Computed values

Q: What does DFT (r2SCAN) give for MoRh6W (P-6m2)?
A: The calculated band gap E_g is 0.00 eV.

Task: estimate the WC result for HgS2Se2Zn3 (Amm2) (+2% biaxial strain in the (010) plane).
Answer: calculated minimum direct band gap 0.598 eV

Q: What does PET-OMAD-S (machine-learned potential) give for GaInTe2 (P4/mmm)?
A: The bulk modulus is 50 GPa.

Task: estimate the DFT (PBEsol) result for B8CrMn (C2/m) (+1% biaxial strain in the (001) plane).
Answer: calculated band gap E_g 0.00 eV

Q: What does PET-OMat-S (machine-learned potential) give for BaFe2S3 (Cmcm)?
A: The volume is 21.0 Å3/atom.
When it is measured, the volume is 21.70 Å³/atom (diffraction).

Task: estimate the DFT (PBE) result for rorisite (CaClF) (+2.4% biaxial strain in the (100) plane).
Answer: static relative permittivity 13.6

Task: estimate the DFT (PBE) result for RbCo9Au5 (P63/mmc).
Answer: calculated E_CBM − E_VBM over the mesh k-points only (may exceed the true E_g, taken as 0 if below 0.1 eV) 0.00 eV

Q: What does DFT (PBE) give for TaNb5N6 (Cm) (-1.5% biaxial strain in the (001) plane)?
A: The d_max from Ta to its first coordination shell is 2.214 Å and the strain component in the direction normal to (001) is 1.032 %.

Task: estimate the DFT (r2SCAN) result for sodium antimonide (Na3Sb) (Pmm2) (on the lattice of Ag3Sb).
Answer: DOS within ~0.2 eV of E_F 0.255 states/eV per atom and average band velocity magnitude at E_F 7.811 10⁵ m/s

Q: What does DFT (PBE) give for Ba2MoO6Ti (P4/mmm)?
A: The DOS within ~0.2 eV of E_F is 0.272 states/eV per atom.

Task: estimate the SCAN result for cubic double perovskite Ba2CaMoO6.
Answer: calculated band gap E_g 2.50 eV

Task: estimate the Stillinger-Weber (force field) result for Cd3Zn2Se5 (R3m) (+1% biaxial strain in the (11-20) plane).
Answer: volume 25.9 Å3/atom

Task: estimate the GW (G0W0 from PBE) result for tausonite (strontium titanate).
Answer: calculated band gap E_g 3.36 eV
When SrTiO3 (Pm-3m) is measured, the band gap is 3.2 eV (bulk).

Task: estimate the hybrid DFT (HSE06) result for a freestanding sheet of aluminum oxychloride (AlOCl).
Answer: ionization potential 8.89 eV

Task: estimate the DFT (PBEsol) result for lanthanum tantalate (LaTaO4) (P-4m2).
Answer: volume 12.3 Å3/atom
In experiments on LaTaO4 (Cmc21), the volume is 13.61 Å³/atom (diffraction).

Task: estimate the PET-OMAD-S (machine-learned potential) result for zinc phosphide (Zn3P2) (Ia-3) (at 10 GPa).
Answer: volume 16.2 Å3/atom
Measurements on Zn3P2 (P42/nmc) at ambient pressure find a volume of 18.59 Å³/atom (diffraction).

Q: What does DFT (r2SCAN) give for orthorhombic copper germanium selenide (-0.5% biaxial strain in the (001) plane)?
A: The lattice parameter a is 3.966 Å, the b lattice parameter is 11.67 Å, the c is 5.574 Å, the crystal density is 5.621 g/cm3, the average nearest-neighbor distance is 2.383 Å and the minimum first-shell coordination distance d_min of Se is 2.372 Å.
Experiment gives Cu2GeSe3 (Imm2) a = 11.865, b = 3.953, c = 5.492 Å (polycrystal, powder XRD, on the paper's own axes). Experiment gives unstrained Cu2GeSe3 (Imm2) a density of 5.57 g/cm³.

Task: estimate the PBE+D4 result for Ba2H3NO6 (P-62m) (+2% uniaxial strain along [0001]) (remark: doubtful).
Answer: hole effective mass m_h* harmonically averaged over directions 1.680 m₀

Task: estimate the DFT (r2SCAN) result for Fe3Pt2Pd3 (P-4m2) (remark: doubtful: it includes the strain energy of another functional's geometry).
Answer: formation enthalpy -0.20 eV atom⁻¹

Task: estimate the DFT (PBE) result for Al2Ga4N8SbY (I-4m2).
Answer: DOS within ~0.4 eV of E_F 0.130 states/eV per atom

Q: What does DFT (PBEsol) give for GeSi5Sn2 (P-42m)?
A: The formation enthalpy is 0.11 eV atom⁻¹.

Task: estimate the PBE+U result for CsKMn2F6 (P4/mmm).
Answer: highest spin magnetic moment among all atomic sites 4.660 μ_B

Q: What does PET-OMAD-S (machine-learned potential) give for N2TaV (P-6) (-0.75% uniaxial strain along [1-100])?
A: The strain-induced change in total energy is 0.623 meV/atom and the uniaxial tensile stress (negative in compression) is -2.704 GPa.

Q: What does DFT (PBEsol) give for CoFe (Imma) (-0.8% biaxial strain in the (001) plane)?
A: The d_max from Co to its first coordination shell is 2.805 Å and the strain component in the direction normal to (001) is 0.524 %.